Calculated properties

We ran PBE+D3 on β-selenium(IV) chloride and found that its unit-cell parameter a is 16.482 Å, its unit cell dimension b is 10.058 Å, its c is 14.796 Å and its ∠(a, c) is 116.72 degrees.
We ran optB86b-vdW on AuBe5-type ZrNi5 (F-43m, No. 216) and found that its unit-cell parameter a is 6.652 Å. In the lab, it shows a = 6.71 Å (powder X-ray diffraction).
When α-terbium metal is calculated with r²SCAN, the unit-cell parameter a is 3.637 Å and the c is 5.729 Å. In the lab, it shows a = 3.6, c = 5.69 Å (hcp, 298 K).
We ran rev-vdW-DF2 on chalcopyrite zinc tin diphosphide and found that its unit-cell parameter a is 5.671 Å and its c is 11.379 Å. Experiment gives it a = 5.65, c = 11.3 Å.
When rock-salt thorium(IV) carbide is calculated with vdW-DF3-opt2, the unit-cell parameter a is 5.326 Å. Measurements on it find a = 5.346 Å (fcc).
When cubic Laves phase MgCu2 is calculated with revPBE, the unit-cell parameter a is 7.104 Å. As measured, it has a = 7.044 Å (cubic).
When Ca3Fe2Si3O12 garnet is calculated with r²SCAN, the unit-cell parameter a is 12.059 Å. As measured, Ca3Fe2Si3O12 (Ia-3d) has a = 12.048 Å (298 K, X-ray powder diffraction).
When D022 niobium trialuminide is calculated with r2SCAN-L, the unit-cell parameter a is 3.826 Å and the c is 8.561 Å. When it is measured, a = 3.832, c = 8.597 Å (D0_22, polycrystal, about 0.9 at.% Ni dissolved, X-ray diffraction).
When rhodochrosite (manganese(II) carbonate) (R-3c, No. 167) is calculated with AM05, the unit-cell parameter a is 4.756 Å and the c is 15.541 Å. Measurements on MnCO3 (R-3c) find a = 4.74, c = 15.54 Å (rhodochrosite).
When half-Heusler MnNiSb (F-43m, No. 216) is calculated with r²SCAN, the unit-cell parameter a is 5.896 Å. In experiments on MnNiSb (F-43m), a = 5.945 Å (295 K, powder X-ray diffraction).
We ran r²SCAN on defect chalcopyrite HgIn2Te4 and found that its unit-cell parameter a is 6.356 Å and its c is 12.567 Å. In the lab, HgIn2Te4 (I-4) shows a = 6.186, c = 12.37 Å (defect chalcopyrite, 298 K, structure assignment uncertain).
We ran MS2 on orthorhombic platinum monogermanide and found that its unit-cell parameter a is 5.712 Å, its unit cell dimension b is 3.693 Å and its c is 6.065 Å. In experiments on it, a = 5.732, b = 3.701, c = 6.088 Å (diffraction, on the paper's own axes).
We ran r2SCAN+D3 on layered perovskite lanthanum dititanate (P21, No. 4) and found that its unit-cell parameter a is 7.775 Å, its unit cell dimension b is 5.540 Å, its c is 13.004 Å and its ∠(a, c) is 98.62 degrees. In experiments on it, a = 7.809, b = 5.546, c = 13.014 Å (powder diffraction, on the paper's own axes).
We ran r2SCAN+rVV10 on Ag8GeS6 (Pna21, No. 33) and found that its unit-cell parameter a is 15.084 Å, its unit cell dimension b is 7.407 Å and its c is 10.527 Å. In experiments on Ag8GeS6 (Pna21), a = 15.149, b = 7.476, c = 10.589 Å (diffraction, on the paper's own axes).
We ran HSE06+D3 on B2 ScCu (Pm-3m, No. 221) and found that its unit-cell parameter a is 3.194 Å. Experimentally, ScCu (Pm-3m) has a = 3.257 Å (experimental lattice constant quoted from earlier work).
We ran r2SCAN+rVV10 on FeSiO3 (iron(II) metasilicate) (Pbca, No. 61) and found that its unit-cell parameter a is 5.204 Å, its unit cell dimension b is 18.500 Å and its c is 8.947 Å. Experiment gives it a = 5.237, b = 18.418, c = 9.078 Å (297 K, diffraction, on the paper's own axes).
When EuGa2Se4 (Fddd, No. 70) is calculated with optB86b-vdW, the unit-cell parameter a is 12.833 Å, the unit cell dimension b is 21.164 Å and the c is 21.331 Å. Experiment gives EuGa2Se4 (Fddd) a = 12.736, b = 21.336, c = 21.579 Å (diffraction, on the paper's own axes).
When β-NbPt3 is calculated with vdW-DF2, the unit-cell parameter a is 5.080 Å, the unit cell dimension b is 5.766 Å, the c is 9.681 Å and the ∠(a, c) is 100.67 degrees. Experiment gives it b = 5.537 Å (on the paper's own axes).
We ran r²SCAN on La3CuGeSe7 (P63, No. 173) and found that its unit-cell parameter a is 10.787 Å and its c is 6.194 Å. Experiment gives it a = 10.62 Å (hexagonal).
We ran LAK on Tl4Ta2S11 (P-1) and found that its unit-cell parameter a is 8.132 Å, its unit cell dimension b is 9.117 Å, its c is 13.689 Å, its lattice angle α is 71.97 degrees, its ∠(a, c) is 88.71 degrees and its γ is 85.55 degrees.
We ran PBE+D3 on Cs2ZnSn3Se8 (P212121, No. 19) and found that its unit-cell parameter a is 7.829 Å, its unit cell dimension b is 12.502 Å and its c is 18.411 Å. In experiments on it, a = 7.815, b = 12.653, c = 18.375 Å (293 K, diffraction, on the paper's own axes).
We ran r2SCAN+D3 on ZrSiS (P4/nmm) and found that its unit-cell parameter a is 3.536 Å and its c is 8.079 Å. In experiments on it, a = 3.546, c = 8.055 Å (tetragonal layered).
When TaCl3 (tantalum(III) chloride) (C2/m, No. 12) is calculated with vdW-DF3-opt2, the unit-cell parameter a is 6.123 Å, the unit cell dimension b is 9.790 Å, the c is 6.319 Å and the ∠(a, c) is 106.40 degrees.
We ran vdW-DF3-opt2 on Ag2PdO2 (Immm, No. 71) and found that its unit-cell parameter a is 3.007 Å, its unit cell dimension b is 4.547 Å and its c is 9.973 Å. When it is measured, a = 3.008, b = 4.555, c = 9.898 Å (diffraction, on the paper's own axes).